Computed values

* NbRh in Cmmm: hybrid DFT (HSE06) V/N 15.5 Å³/atom [measured: NbRh (P4/mmm): volume 15.38 Å³/atom (diffraction)]
* MoPt in Pmma: PET-OMAD-S (machine-learned potential) enthalpy of formation -0.36 eV/atom
* ZrS3 in P21/m, +3% uniaxial strain along [010]: HSE06+D3(BJ) softest optical mode frequency at q = 0 (negative if unstable) 85.37 1/cm
* MgTe in P4<sub>2</sub>/mnm, at p = 1.5 GPa: DFT (r2SCAN) V/N 33.7 Å³/atom [measured: MgTe (P63mc) at ambient pressure: volume 33.00 Å³/atom (diffraction)]